Simulation summary

1. AlGaB$_{2}$N$_{4}$ (R3m), +1% biaxial strain parallel to (0001): r2SCAN50 calculated direct gap E$_{g}$,dir 8.170 eV
2. AlNbO4 (Pnc2): revPBE0 calculated direct gap E$_{g}$,dir 5.803 eV
3. half-Heusler SnPdHf, +1.2% biaxial strain parallel to (111): revM11 calculated direct gap E$_{g}$,dir 5.758 eV
4. chalcopyrite silver gallium telluride, -0.75% strain applied along the [110] axis: DD-RSH-CAM calculated direct gap E$_{g}$,dir 1.360 eV [observed: unstrained AgGaTe2 (chalcopyrite, I-42d): band gap 1.32 eV (direct)]
5. Zn$_{3}$CdMg$_{2}$Se$_{6}$ (P3m1), in the Mg$_{2}$CdZn$_{3}$S$_{6}$ lattice: r2SCAN0 calculated direct gap E$_{g}$,dir 3.828 eV
6. Al6PAs5 (C222), +1.5% biaxial strain in the (001) plane: OFR2 calculated direct gap E$_{g}$,dir 1.405 eV
7. Al2S3 (P3m1): DD-RSH-CAM calculated direct gap E$_{g}$,dir 3.770 eV [observed: Al2S3 (P61): band gap 4.1 eV]
8. Al$_{2}$GaBP$_{4}$ (Pmm2): DFT-HSE06 calculated direct gap E$_{g}$,dir 1.673 eV
9. CuBC$_{4}$N$_{4}$ (copper(I) tetracyanoborate) (P$\bar{4}$3m): r2SCAN+D3(BJ) calculated direct gap E$_{g}$,dir 3.614 eV
10. AlVO$_{4}$ (aluminum vanadate) (F$\bar{4}$3m): GW (G₀W₀@HSE06) calculated direct gap E$_{g}$,dir 7.318 eV
11. Cd$_{2}$SeTe (P3m1): B1WC calculated direct gap E$_{g}$,dir 1.005 eV
12. 4H-Ge (P63/mmc), -2.4% uniaxial strain along [11-20], other dimensions held: GW (G₀W₀@HSE06) calculated direct gap E$_{g}$,dir 0.878 eV
13. Ag$_{3}$SiF$_{7}$ (Cm), +4.5% biaxial strain parallel to (100): DD-r2SCANH+SOC calculated direct gap E$_{g}$,dir 5.544 eV
14. Al$_{2}$GaScN$_{4}$ (P3m1), -1.5% strain applied along the [0001] axis: r2SCAN0 calculated direct gap E$_{g}$,dir 5.424 eV
15. BiF3 (Cmcm): r2SCAN+D3(BJ) calculated direct gap E$_{g}$,dir 5.545 eV
16. zinc-blende mercury telluride, +1.5% (110) biaxial strain, out-of-plane dimension fixed: r2SCAN+D3(BJ)+SOC (remark: doubtful: the gap is so narrow that the bands may be crossed or inverted) calculated direct gap E$_{g}$,dir 0.025 eV [observed: unstrained HgTe (F-43m): band gap 0 eV (a semimetal, at an unstated temperature)]
17. SnSb$_{2}$Te$_{4}$ (R$\bar{3}$m), -1% strain applied along the [1$\bar{1}$00] axis: LC-ωPBE calculated direct gap E$_{g}$,dir 3.490 eV
18. SrClBr (R-3m), on the lattice of BaClBr: DD-RSH-CAM calculated direct gap E$_{g}$,dir 7.499 eV
19. SrO$_{2}$ (strontium peroxide) (Immm): MS2 calculated direct gap E$_{g}$,dir 2.885 eV
20. AlZnBO$_{4}$ (I$\bar{4}$), at 8 GPa: r2SCAN+D3(BJ)-ATM calculated direct gap E$_{g}$,dir 5.359 eV
21. AlBNP (P3m1): DFT-HSE06 calculated direct gap E$_{g}$,dir 2.281 eV
22. orthorhombic lanthanum scandate (Pnma), +1.6% (001) biaxial strain, out-of-plane dimension fixed: DFT-HSE06 calculated direct gap E$_{g}$,dir 5.858 eV, strain energy 7.535 meV per atom, mean in-plane stress σ$_{∥}$ (positive = tensile) 5.498 GPa [observed: unstrained LaScO3 (Pnma): band gap 6.0 eV (onset of optical conductivity)]
23. InRb$_{2}$CsBr$_{4}$ (P2/m), +3.6% strain applied along the [010] axis: DFT-PBEsol calculated direct gap E$_{g}$,dir 3.095 eV
24. KCsAsH (P3m1), in the CsKPH lattice: DFT-r2SCAN calculated direct gap E$_{g}$,dir 1.500 eV